Benchmark for C20H22N2O (P1)

Volume: calculated: r²SCAN+rVV10 9 Å³/atom | lab: 9.68 Å³/atom (296 K, diffraction)